Formula, Space group, Case, Theory, Result, experiment
Pb2ZrTiO6, P4/mmm, at 10 GPa, PBE, lattice constant a 5.648 Å; unit cell dimension c 4.031 Å; ρ 8.388 g/cc; mean NN distance 2.135 Å; minimum first-shell distance around Ti 1.931 Å; distance from titanium to the furthest atom in its first coordination sphere 2.016 Å, -
InGa3S4, P3m1, -, PBE+D3(BJ), lattice constant a 3.652 Å; unit cell dimension c 15.62 Å; ρ 4.163 g/cc; mean NN distance 2.391 Å, -
ZrTaTe4, #164, -0.75% axial strain in the [11-20] direction, rev-vdW-DF2, lattice constant a 3.795 Å; unit cell dimension c 13.51 Å; ρ 7.753 g/cc; mean NN distance 2.849 Å; minimum first-shell distance around Zr 2.881 Å; distance from zirconium to the furthest atom in its first coordination sphere 2.885 Å, -
Zn2SSe, #156, +3% axial strain in the [11-20] direction, r²SCAN, lattice constant a 3.898 Å; unit cell dimension c 25.45 Å; ρ 4.698 g/cc; mean NN distance 2.368 Å; minimum first-shell distance around Zn 2.329 Å; distance from zinc to the furthest atom in its first coordination sphere 2.459 Å, -
ZrSiO4, #65, P = 3 GPa, PBEsol, lattice constant a 6.338 Å; length of lattice vector b 6.511 Å; unit cell dimension c 2.944 Å; ρ 5.011 g/cc; mean NN distance 1.842 Å; average distance from the Zr site to its 6 nearest neighbors 2.060 Å, "ZrSiO4 (zircon, I41/amd) at ambient pressure: density = 4.669 g/cm³ (298 K, X-ray diffraction)"
TiMoS4, #187, -1.5% axial strain in the [1-100] direction, rev-vdW-DF2, lattice constant a 3.206 Å; unit cell dimension c 12.13 Å; ρ 4.141 g/cc; mean NN distance 2.409 Å; minimum first-shell distance around S 2.407 Å; distance from sulfur to the furthest atom in its first coordination sphere 2.425 Å, -
CaCu5-type LaCo5, -, ε_biax = +1.6% in the (11-20) plane, PBEsol, lattice constant a 4.961 Å; unit cell dimension c 3.988 Å; ρ 8.632 g/cc; mean NN distance 2.490 Å; minimum first-shell distance around Co 2.412 Å; distance from cobalt to the furthest atom in its first coordination sphere 2.513 Å, "unstrained LaCo5 (CaCu5 type, P6/mmm): density = 8 g/cm³; unstrained LaCo5 (P6/mmm): a = 5.109, c = 3.967 Å (293 K, time-of-flight neutron powder diffraction)"
VNbO4, #113, -, PBEsol, lattice constant a 4.678 Å; unit cell dimension c 5.895 Å; ρ 5.350 g/cc; mean NN distance 1.964 Å, -
InGaSe2, #23, ε_biax = +2% in the (001) plane, PBE, lattice constant a 6.751 Å; length of lattice vector b 8.154 Å; unit cell dimension c 7.962 Å; ρ 5.191 g/cc; mean NN distance 2.720 Å; minimum first-shell distance around In 2.651 Å, -
Cd2STe, #156, ε_biax = +3% in the (0001) plane, PBEsol, lattice constant a 4.477 Å; unit cell dimension c 6.960 Å; ρ 5.285 g/cc; mean NN distance 2.621 Å; minimum first-shell distance around Te 2.779 Å; distance from tellurium to the furthest atom in its first coordination sphere 2.822 Å, -
Al3B5N8, #25, P = 2 GPa, rev-vdW-DF2, lattice constant a 5.435 Å; length of lattice vector b 6.235 Å; unit cell dimension c 4.813 Å; ρ 2.515 g/cc; mean NN distance 1.511 Å; minimum first-shell distance around B 1.387 Å, -
VPtSSe3, #156, ε_biax = -4.5% in the (0001) plane, PBE+D3(BJ), lattice constant a 3.420 Å; unit cell dimension c 11.24 Å; ρ 7.512 g/cc; mean NN distance 2.448 Å; minimum first-shell distance around Pt 2.477 Å; distance from platinum to the furthest atom in its first coordination sphere 2.479 Å, -
InSbTe3, #160, +2% axial strain in the [11-20] direction, PBE+D3(BJ), lattice constant a 4.284 Å; unit cell dimension c 28.87 Å; ρ 6.645 g/cc; mean NN distance 2.976 Å; minimum first-shell distance around In 2.911 Å; distance from indium to the furthest atom in its first coordination sphere 3.135 Å, -
In4Se3S, P3m1, -, PBE+D3(BJ), lattice constant a 3.983 Å; unit cell dimension c 16.56 Å; ρ 5.316 g/cc; mean NN distance 2.623 Å, -
K8SeS3, Pm-3m, -, PBE, lattice constant a 7.538 Å; ρ 1.891 g/cc; mean NN distance 3.255 Å, -
Sc2InN3, Immm, -, PBEsol, lattice constant a 3.214 Å; length of lattice vector b 4.530 Å; unit cell dimension c 9.560 Å; ρ 5.887 g/cc; mean NN distance 2.221 Å, -
Bi2Te3, #166, ε_biax = +2.4% in the (0001) plane, PBE+D3(BJ), lattice constant a 4.493 Å; unit cell dimension c 29.47 Å; ρ 7.743 g/cc; mean NN distance 3.124 Å; minimum first-shell distance around Te 3.090 Å; distance from tellurium to the furthest atom in its first coordination sphere 3.262 Å, "unstrained Bi2Te3 (rhombohedral tetradymite, R-3m): a = 4.384, c = 30.487 Å; unstrained Bi2Te3 (tellurobismuthite, Bi2Te2S type, R-3m): density = 7.862 g/cm³ (298 K, X-ray diffraction)"
Se3Cl2, #14, +2.4% axial strain in the [100] direction, r²SCAN+D3(BJ), lattice constant a 7.132 Å; length of lattice vector b 7.937 Å; unit cell dimension c 10.88 Å; ρ 3.845 g/cc; mean NN distance 2.302 Å; minimum first-shell distance around Se 2.220 Å, -
SrCaTi2O6, #63, ε_biax = -0.75% in the (010) plane, PBEsol, lattice constant a 7.632 Å; length of lattice vector b 7.770 Å; unit cell dimension c 7.660 Å; ρ 4.670 g/cc; mean NN distance 2.056 Å; minimum first-shell distance around Ti 1.947 Å, -
Ti3CuAl2, #10, -, PBE, lattice constant a 4.827 Å; length of lattice vector b 2.861 Å; unit cell dimension c 6.785 Å; ρ 4.628 g/cc; mean NN distance 2.713 Å; angle β between the conventional lattice vectors a and c 91.07 deg, -
VPd3Ni2SiGe2, #6, ε_biax = -1.2% in the (001) plane, PBEsol, lattice constant a 6.071 Å; length of lattice vector b 3.528 Å; unit cell dimension c 6.360 Å; ρ 9.072 g/cc; mean NN distance 2.382 Å; minimum first-shell distance around Pd 2.466 Å, -
HgMnS2, #8, ε_biax = -2.4% in the (001) plane, PBE, lattice constant a 6.803 Å; length of lattice vector b 3.993 Å; unit cell dimension c 6.837 Å; ρ 5.716 g/cc; mean NN distance 2.412 Å; minimum first-shell distance around S 2.361 Å, -
hexagonal Gd2O3, P-3m1, +2.4% uniaxial strain along [0001], PBE, lattice constant a 3.722 Å; unit cell dimension c 6.104 Å; ρ 8.220 g/cc; mean NN distance 2.323 Å; minimum first-shell distance around Gd 2.246 Å; distance from gadolinium to the furthest atom in its first coordination sphere 2.633 Å, unstrained Gd2O3 (Ia-3): density = 7.6 g/cm³ (X-ray density)
Ga2PSb, P-4m2, -, PBEsol, lattice constant a 4.078 Å; unit cell dimension c 5.793 Å; ρ 5.035 g/cc; mean NN distance 2.460 Å; minimum first-shell distance around Ga 2.416 Å; distance from gallium to the furthest atom in its first coordination sphere 2.592 Å, -